DFT results

According to AM05, a (100)-oriented Ca₂AgCu₂ surface [C2/c] (14.2-Å-thick slab) has a vacuum work function of 1.91 eV.
According to PBEsol, Tl₆SePo₂ [C2/m] has a formation energy per atom of -0.15 eV/atom.
Experimentally, ZrRh (Pm-3m) has a volume of 17.89 Å³/atom (diffraction). At the r2SCAN+rVV10 level, ZrRh [Cmcm] shows a V/N of 17.9 Å³/atom.
At the MS0 level, Ti2WMoC3 [P1] shows a DOS near E_F (about ±0.4 eV) of 0.345 states/eV per atom.
At the MACE-MPA-0+D3(BJ) (machine-learned potential) level, Br substituting for S in Ag2Al2STe3 [C2] (1 in 4) shows a substitutional energy of 0.68 eV.
According to r2SCAN+SOC, an Al_{B} center (site 1 of 3) in Nb₂B₃ [C2/c] (1/30 substitution) (remark: doubtful: it includes the strain energy of another functional's geometry) has a substitutional energy of 3.42 eV.
At the PET-OMat-S (machine-learned potential) level, a (112̄0)-oriented AlSiCN surface [P3m1] (7.7-Å-thick slab) shows a specific surface energy of 2.41 J m⁻².
According to TPSS, a neutral V_{As} center (site 3 of 5) in GaAl₅PAs₅ [Pmm2] (24-atom host supercell, chemical potentials taken from the elemental phases) (remark: doubtful: it includes the strain energy of another functional's geometry) has a formation energy of 3.73 eV.